Calculated properties

| formula | space group | system | experiment | method | remark | result |
|---|---|---|---|---|---|---|
| rhombohedral ZnSiN$_{2}$ | R3m, No. 160 | -0.75% equibiaxial strain in (0001) | - | PBEsol on HSE06 bands + SOC | - | electron mobility averaged over all directions at 300 K 735.7 cm²/(V s); mean electron mobility in the plane of strain at 300 K 851.6 cm²/(V s); μ$_{n}$ (300 K, normal to strain plane) 503.9 cm²/(V s); orientation-averaged mobility of holes at 300 K 43.89 cm²/(V s); μ$_{h}$ (strain-plane average, 300 K) 61.10 cm²/(V s); μ$_{p}$ normal to the strained plane at 300 K 9.460 cm²/(V s) |
| w-BN | P63mc | -1.6% biaxial strain in the (11-20) plane | BN (zincblende, F-43m): electron mobility = 200 cm²/(V s) (n-type, highest achieved, donor density 6e16 cm-3); unstrained BN (cubic, F-43m): hole mobility = 500 cm²/(V s) (300 K) | PBEsol on HSE06 bands + SOC | - | electron mobility averaged over all directions at 300 K 3530 cm²/(V s); mean electron mobility in the plane of strain at 300 K 3863 cm²/(V s); μ$_{n}$ (300 K, normal to strain plane) 2863 cm²/(V s); orientation-averaged mobility of holes at 300 K 1028 cm²/(V s); μ$_{h}$ (strain-plane average, 300 K) 1205 cm²/(V s); μ$_{p}$ normal to the strained plane at 300 K 673.7 cm²/(V s) |
| ScInYN3 | P3m1 | - | - | PBEsol on HSE06 bands + SOC | - | electron mobility averaged over all directions at 300 K 173.8 cm²/(V s); electron mobility perpendicular to the c axis at 300 K 180.1 cm²/(V s); 300 K electron mobility along the crystallographic c-axis 161.3 cm²/(V s); orientation-averaged mobility of holes at 300 K 113.3 cm²/(V s); μ$_{h}$ (⊥ c, 300 K) 98.83 cm²/(V s); hole mobility parallel to c at T = 300 K 142.1 cm²/(V s) |
| MgHgS2 | P-4m2 | - | - | PBEsol on HSE06 bands + SOC | doubtful | electron mobility averaged over all directions at 300 K 209.0 cm²/(V s); electron mobility perpendicular to the c axis at 300 K 207.1 cm²/(V s); 300 K electron mobility along the crystallographic c-axis 212.8 cm²/(V s); mean electron mobility in the plane of strain at 300 K 207.1 cm²/(V s); μ$_{n}$ (300 K, normal to strain plane) 212.8 cm²/(V s) |
| rock-salt BaTe | Fm-3m | -1% biaxial strain in the (110) plane | - | PBEsol on HSE06 bands + SOC | - | electron mobility averaged over all directions at 300 K 59.24 cm²/(V s); mean electron mobility in the plane of strain at 300 K 59.59 cm²/(V s); μ$_{n}$ (300 K, normal to strain plane) 58.56 cm²/(V s); orientation-averaged mobility of holes at 300 K 42.92 cm²/(V s); μ$_{h}$ (strain-plane average, 300 K) 45.79 cm²/(V s); μ$_{p}$ normal to the strained plane at 300 K 37.17 cm²/(V s) |
| zinc-blende GaAs | F-43m, No. 216 | at p = 3 GPa | GaAs (F-43m) at ambient pressure: hole mobility = 400 cm²/(V s) (bulk); GaAs (cubic, F-43m) at ambient pressure: electron mobility = 8800 cm²/(V s) | PBEsol on HSE06 bands + SOC | - | electron mobility averaged over all directions at 300 K 7336 cm²/(V s); orientation-averaged mobility of holes at 300 K 465.1 cm²/(V s) |
| cubic ZnO | F-43m, No. 216 | -1.2% axial strain in the [110] direction | ZnO (P63mc): electron mobility = 190 cm²/(V s) (single crystal, 9e+16 carriers per cm³, 298 K, Hall mobility, n-type, van der Pauw) | PBEsol on HSE06 bands + SOC | - | electron mobility averaged over all directions at 300 K 311.3 cm²/(V s); longitudinal electron mobility (parallel to stress, 300 K) 305.9 cm²/(V s); electron mobility μ$_{e}$ at 300 K averaged over directions normal to the stress axis 313.9 cm²/(V s) |
| wurtzite InN | P63mc | +2.4% biaxial strain in the (0001) plane | unstrained InN (wurtzite, P63mc): electron mobility = 3200 cm²/(V s), hole mobility = 30 cm²/(V s) (300 K) | PBEsol on HSE06 bands + SOC | - | electron mobility averaged over all directions at 300 K 5120 cm²/(V s); mean electron mobility in the plane of strain at 300 K 5568 cm²/(V s); μ$_{n}$ (300 K, normal to strain plane) 4224 cm²/(V s); orientation-averaged mobility of holes at 300 K 79.39 cm²/(V s); μ$_{h}$ (strain-plane average, 300 K) 50.10 cm²/(V s); μ$_{p}$ normal to the strained plane at 300 K 138.0 cm²/(V s) |
| tetragonal BeZnS$_{2}$ | P-4m2, No. 115 | - | - | PBEsol on HSE06 bands + SOC | doubtful | electron mobility averaged over all directions at 300 K 151.1 cm²/(V s); electron mobility perpendicular to the c axis at 300 K 121.1 cm²/(V s); 300 K electron mobility along the crystallographic c-axis 211.0 cm²/(V s); longitudinal electron mobility (parallel to stress, 300 K) 121.1 cm²/(V s); electron mobility μ$_{e}$ at 300 K averaged over directions normal to the stress axis 166.1 cm²/(V s); orientation-averaged mobility of holes at 300 K 87.89 cm²/(V s) |
| trigonal SrGaGeH | P3m1, No. 156 | +0.5% equibiaxial strain in (0001) | - | PBEsol on HSE06 bands + SOC | - | electron mobility averaged over all directions at 300 K 216.9 cm²/(V s); mean electron mobility in the plane of strain at 300 K 293.6 cm²/(V s); μ$_{n}$ (300 K, normal to strain plane) 63.54 cm²/(V s); orientation-averaged mobility of holes at 300 K 363.1 cm²/(V s); μ$_{h}$ (strain-plane average, 300 K) 420.8 cm²/(V s); μ$_{p}$ normal to the strained plane at 300 K 247.6 cm²/(V s) |
| α-MgH2 | P42/mnm | -1% uniaxial strain along [110] | - | PBEsol on HSE06 bands + SOC | - | electron mobility averaged over all directions at 300 K 296.8 cm²/(V s); longitudinal electron mobility (parallel to stress, 300 K) 213.6 cm²/(V s); electron mobility μ$_{e}$ at 300 K averaged over directions normal to the stress axis 338.4 cm²/(V s) |
| zinc-blende GaSb | F-43m, No. 216 | -1.2% equibiaxial strain in (001) | unstrained GaSb (ZnS type, F-43m): hole mobility = 1400 cm²/(V s); unstrained GaSb (cubic, F-43m): electron mobility = 4000 cm²/(V s) (300 K) | PBEsol on HSE06 bands + SOC | - | electron mobility averaged over all directions at 300 K 15480 cm²/(V s); mean electron mobility in the plane of strain at 300 K 15930 cm²/(V s); μ$_{n}$ (300 K, normal to strain plane) 14570 cm²/(V s); orientation-averaged mobility of holes at 300 K 2025 cm²/(V s); μ$_{h}$ (strain-plane average, 300 K) 2357 cm²/(V s); μ$_{p}$ normal to the strained plane at 300 K 1360 cm²/(V s) |
| zinc-blende BP | F-43m, No. 216 | - | electron mobility = 40 cm²/(V s) (300 K), hole mobility = 500 cm²/(V s) (1e+18 carriers per cm³, 295 K) | PBEsol on HSE06 bands + SOC | - | electron mobility averaged over all directions at 300 K 1406 cm²/(V s); orientation-averaged mobility of holes at 300 K 1009 cm²/(V s) |
| trigonal ScAlGaN$_{3}$ | P3m1, No. 156 | - | - | PBEsol on HSE06 bands + SOC | - | electron mobility averaged over all directions at 300 K 220.7 cm²/(V s); electron mobility perpendicular to the c axis at 300 K 223.4 cm²/(V s); 300 K electron mobility along the crystallographic c-axis 215.2 cm²/(V s); orientation-averaged mobility of holes at 300 K 100.2 cm²/(V s); μ$_{h}$ (⊥ c, 300 K) 34.49 cm²/(V s); hole mobility parallel to c at T = 300 K 231.5 cm²/(V s) |
| delafossite AgInO$_{2}$ | R-3m, No. 166 | +1% equibiaxial strain in (0001) | AgInO2 (delafossite, R-3m): electron mobility = 1.4 cm²/(V s) (film, 3.3e+20 carriers per cm³, 298 K, Hall mobility, Sn-doped, degenerate n-type) | PBEsol on HSE06 bands + SOC | - | electron mobility averaged over all directions at 300 K 329.3 cm²/(V s); mean electron mobility in the plane of strain at 300 K 298.0 cm²/(V s); μ$_{n}$ (300 K, normal to strain plane) 391.9 cm²/(V s); orientation-averaged mobility of holes at 300 K 14.02 cm²/(V s); μ$_{h}$ (strain-plane average, 300 K) 15.61 cm²/(V s); μ$_{p}$ normal to the strained plane at 300 K 10.84 cm²/(V s) |
| zinc-blende InP | F-43m, No. 216 | -2% axial strain in the [111] direction | InP (cubic, -43m, F-43m): electron mobility = 4600 cm²/(V s) (300 K, undoped); unstrained InP (cubic, F-43m): hole mobility = 150 cm²/(V s) (300 K) | PBEsol on HSE06 bands + SOC | - | electron mobility averaged over all directions at 300 K 3619 cm²/(V s); longitudinal electron mobility (parallel to stress, 300 K) 3463 cm²/(V s); electron mobility μ$_{e}$ at 300 K averaged over directions normal to the stress axis 3698 cm²/(V s); orientation-averaged mobility of holes at 300 K 330.5 cm²/(V s); hole mobility along the stress direction at 300 K 726.5 cm²/(V s); average hole mobility perpendicular to the stress at 300 K 132.5 cm²/(V s) |
| cubic BAs | - | +1.5% axial strain in the [111] direction | - | PBEsol on HSE06 bands + SOC | - | electron mobility averaged over all directions at 300 K 1216 cm²/(V s); longitudinal electron mobility (parallel to stress, 300 K) 1342 cm²/(V s); electron mobility μ$_{e}$ at 300 K averaged over directions normal to the stress axis 1152 cm²/(V s); orientation-averaged mobility of holes at 300 K 3301 cm²/(V s); hole mobility along the stress direction at 300 K 1411 cm²/(V s); average hole mobility perpendicular to the stress at 300 K 4245 cm²/(V s) |
| BeZnSe2 | P3m1 | - | - | PBEsol on HSE06 bands + SOC | - | electron mobility averaged over all directions at 300 K 113.6 cm²/(V s); electron mobility perpendicular to the c axis at 300 K 113.8 cm²/(V s); 300 K electron mobility along the crystallographic c-axis 113.2 cm²/(V s); orientation-averaged mobility of holes at 300 K 123.7 cm²/(V s); μ$_{h}$ (⊥ c, 300 K) 154.8 cm²/(V s); hole mobility parallel to c at T = 300 K 61.57 cm²/(V s) |
| trigonal ScAl$_{2}$N$_{3}$ | P-3m1, No. 164 | - | - | PBEsol on HSE06 bands + SOC | - | electron mobility averaged over all directions at 300 K 314.9 cm²/(V s); electron mobility perpendicular to the c axis at 300 K 326.4 cm²/(V s); 300 K electron mobility along the crystallographic c-axis 292.0 cm²/(V s); orientation-averaged mobility of holes at 300 K 255.0 cm²/(V s); μ$_{h}$ (⊥ c, 300 K) 124.8 cm²/(V s); hole mobility parallel to c at T = 300 K 515.3 cm²/(V s) |
| zinc-blende BeS | F-43m | -3% uniaxial strain along [111] | - | PBEsol on HSE06 bands + SOC | - | electron mobility averaged over all directions at 300 K 619.5 cm²/(V s); longitudinal electron mobility (parallel to stress, 300 K) 586.2 cm²/(V s); electron mobility μ$_{e}$ at 300 K averaged over directions normal to the stress axis 636.1 cm²/(V s); orientation-averaged mobility of holes at 300 K 332.5 cm²/(V s); hole mobility along the stress direction at 300 K 669.7 cm²/(V s); average hole mobility perpendicular to the stress at 300 K 163.9 cm²/(V s) |
| tetragonal AlB$_{2}$N$_{2}$P | I-4m2, No. 119 | -2.4% equibiaxial strain in (001) | - | PBEsol on HSE06 bands + SOC | - | electron mobility averaged over all directions at 300 K 684.5 cm²/(V s); mean electron mobility in the plane of strain at 300 K 926.4 cm²/(V s); μ$_{n}$ (300 K, normal to strain plane) 200.6 cm²/(V s); orientation-averaged mobility of holes at 300 K 198.0 cm²/(V s); μ$_{h}$ (strain-plane average, 300 K) 258.5 cm²/(V s); μ$_{p}$ normal to the strained plane at 300 K 76.93 cm²/(V s) |
| cubic ZnTe | F-43m, No. 216 | - | electron mobility = 340 cm²/(V s) (298 K), hole mobility = 0.01 m²/(V s) (300 K, p-type) | PBEsol on HSE06 bands + SOC | - | electron mobility averaged over all directions at 300 K 1425 cm²/(V s); longitudinal electron mobility (parallel to stress, 300 K) 1425 cm²/(V s); electron mobility μ$_{e}$ at 300 K averaged over directions normal to the stress axis 1425 cm²/(V s); orientation-averaged mobility of holes at 300 K 167.2 cm²/(V s); hole mobility along the stress direction at 300 K 167.2 cm²/(V s); average hole mobility perpendicular to the stress at 300 K 167.2 cm²/(V s) |
| zinc-blende CdTe | F-43m, No. 216 | at p = 2 GPa | CdTe (F-43m) at ambient pressure: electron mobility = 1000 cm²/(V s) (298 K), hole mobility = 100 cm²/(V s) (295 K) | PBEsol on HSE06 bands + SOC | - | electron mobility averaged over all directions at 300 K 1340 cm²/(V s); orientation-averaged mobility of holes at 300 K 124.1 cm²/(V s) |
| hawleyite (CdS) | - | -2.25% equibiaxial strain in (111) | unstrained CdS (P63mc): hole mobility = 0.005 m²/(V s) (300 K, pure); unstrained CdS (sphalerite, F-43m): electron mobility = 20 cm²/(V s) | PBEsol on HSE06 bands + SOC | - | electron mobility averaged over all directions at 300 K 387.6 cm²/(V s); mean electron mobility in the plane of strain at 300 K 369.0 cm²/(V s); μ$_{n}$ (300 K, normal to strain plane) 424.8 cm²/(V s); orientation-averaged mobility of holes at 300 K 34.97 cm²/(V s); μ$_{h}$ (strain-plane average, 300 K) 42.04 cm²/(V s); μ$_{p}$ normal to the strained plane at 300 K 20.84 cm²/(V s) |
| tetragonal SiS2 | I-42d | -3% biaxial strain in the (001) plane | - | PBEsol on HSE06 bands + SOC | - | electron mobility averaged over all directions at 300 K 151.7 cm²/(V s); mean electron mobility in the plane of strain at 300 K 146.3 cm²/(V s); μ$_{n}$ (300 K, normal to strain plane) 162.5 cm²/(V s); orientation-averaged mobility of holes at 300 K 23.29 cm²/(V s); μ$_{h}$ (strain-plane average, 300 K) 24.19 cm²/(V s); μ$_{p}$ normal to the strained plane at 300 K 21.50 cm²/(V s) |
| rhombohedral ordered ZnS$_{0.5}$Te$_{0.5}$ | R3m, No. 160 | +1.5% equibiaxial strain in (0001) | - | PBEsol on HSE06 bands + SOC | - | electron mobility averaged over all directions at 300 K 443.8 cm²/(V s); mean electron mobility in the plane of strain at 300 K 431.2 cm²/(V s); μ$_{n}$ (300 K, normal to strain plane) 468.9 cm²/(V s); orientation-averaged mobility of holes at 300 K 166.5 cm²/(V s); μ$_{h}$ (strain-plane average, 300 K) 230.3 cm²/(V s); μ$_{p}$ normal to the strained plane at 300 K 38.86 cm²/(V s) |
| tetragonal BeO | P4$_{2}$/mnm, No. 136 | - | - | PBEsol on HSE06 bands + SOC | - | electron mobility averaged over all directions at 300 K 452.6 cm²/(V s); electron mobility perpendicular to the c axis at 300 K 423.6 cm²/(V s); 300 K electron mobility along the crystallographic c-axis 510.9 cm²/(V s) |
| diamond-cubic Ge | Fd-3m | at 1 GPa | Ge (cubic, Fd-3m) at ambient pressure: electron mobility = 3900 cm²/(V s) (300 K), hole mobility = 1900 cm²/(V s) (300 K) | PBEsol on HSE06 bands + SOC | - | electron mobility averaged over all directions at 300 K 3258 cm²/(V s); orientation-averaged mobility of holes at 300 K 1900 cm²/(V s) |
| rhombohedral MgGeN$_{2}$ | R-3m, No. 166 | - | - | PBEsol on HSE06 bands + SOC | - | electron mobility averaged over all directions at 300 K 394.4 cm²/(V s); electron mobility perpendicular to the c axis at 300 K 441.7 cm²/(V s); 300 K electron mobility along the crystallographic c-axis 299.8 cm²/(V s); mean electron mobility in the plane of strain at 300 K 441.7 cm²/(V s); μ$_{n}$ (300 K, normal to strain plane) 299.8 cm²/(V s); orientation-averaged mobility of holes at 300 K 71.78 cm²/(V s) |
| 2H-SiC | - | +4.5% equibiaxial strain in (10-10) | unstrained SiC (4H, P63mc): hole mobility = 120 cm²/(V s) (300 K, maximum); unstrained SiC (6H, P63mc): electron mobility = 400 cm²/(V s) (300 K, drift mobility, purest material) | PBEsol on HSE06 bands + SOC | - | electron mobility averaged over all directions at 300 K 644.0 cm²/(V s); mean electron mobility in the plane of strain at 300 K 814.8 cm²/(V s); μ$_{n}$ (300 K, normal to strain plane) 302.4 cm²/(V s); orientation-averaged mobility of holes at 300 K 438.0 cm²/(V s); μ$_{h}$ (strain-plane average, 300 K) 219.5 cm²/(V s); μ$_{p}$ normal to the strained plane at 300 K 875.2 cm²/(V s) |
| rock-salt BaS | Fm-3m, No. 225 | at p = 4 GPa | - | PBEsol on HSE06 bands + SOC | - | electron mobility averaged over all directions at 300 K 52.61 cm²/(V s) |
| rhombohedral ordered Ga$_{0.5}$Al$_{0.5}$N | R3m, No. 160 | - | Ga0.5Al0.5N (alloy, P63mc): electron mobility = 74 cm²/(V s) (film, 4.4e+18 carriers per cm³, n-type, Si-In co-doped); Ga0.5Al0.5N (alloy, wurtzite, P63mc): hole mobility = 2.7 cm²/(V s) (film, 2.2e+17 carriers per cm³, p-type, Mg-doped, on AlN/sapphire template) | PBEsol on HSE06 bands + SOC | - | electron mobility averaged over all directions at 300 K 1312 cm²/(V s); electron mobility perpendicular to the c axis at 300 K 1306 cm²/(V s); 300 K electron mobility along the crystallographic c-axis 1325 cm²/(V s); longitudinal electron mobility (parallel to stress, 300 K) 1306 cm²/(V s); electron mobility μ$_{e}$ at 300 K averaged over directions normal to the stress axis 1316 cm²/(V s); orientation-averaged mobility of holes at 300 K 60.85 cm²/(V s) |